DFT results

With HSEsol, we obtain for KNbSe2 (P6_3/mmc, No. 194) a calculated least direct gap of 1.54 eV and a density of 5.49 g/cm³.

Calculations on KVO3 (P2_1, No. 4) with G0W0@r²SCAN, before the exciton yield a calculated band gap by G0W0, before the exciton of 5.25 eV.

Calculations on InCrBr3 (P2_1/c, No. 14) with r²SCAN+rVV10 yield a formation energy of -0.89 eV/atom.

Calculations on EuZrNbB6 (P6mm, No. 183) with r2SCAN yield a largest atomic moment of 6.53 μB, a magnetisation of 0.00 T, a size of the spin polarisation at Fermi level of 0.0 % and a lead of parallel spins over the best other order of -5 meV per magnetic atom.

Calculations on Sr3TeO6 (R-3, No. 148) with PBE yield a volume of 16.7 Å³/atom. In experiments on Sr3TeO6 (P-1), the volume is 14.36 Å³/atom (296 K, diffraction).

With r²SCAN+D4, we obtain for CdTiI6 (R3, No. 146) a volume of 38.0 Å³/atom.

Calculations on Cs2CuBeF6 (P2_1/m, No. 11) with r2SCAN yield a formation energy of -2.79 eV/atom.

Calculations on Cd4Ga3Al5S16 (R-3m, No. 166) with r²SCANh yield a magnetic moment of 0.00 μB/atom.

Calculations on KLaOsO6 (P312, No. 149) with HSE06 yield a calculated least direct gap of 2.59 eV.

Calculations on KBeP (P-6m2, No. 187) with r2SCAN yield a calculated band gap of 1.43 eV.

With r2SCAN, we obtain for Nb3F14 (C2/m, No. 12) a formation energy of -3.31 eV/atom.

With PBE, we obtain for Lu2W3O12 (R32, No. 155) a volume of 21.5 Å³/atom.